compound; symmetry; functional; result; lab value
ferroelectric sodium nitrite; -; B3LYP, Reuss's bound, as under hydrostatic pressure; bulk modulus 25 GPa; bulk modulus = 21.9 GPa (single crystal, X-ray diffraction in a diamond anvil cell)
CsCuZrS3; Cmcm; PBE+D3; "lattice parameter a 3.741 Å; length of lattice vector b 15.292 Å; unit cell dimension c 9.750 Å"; a = 3.781 Å (single crystal, 293 K, single-crystal X-ray diffraction, on the paper's own axes)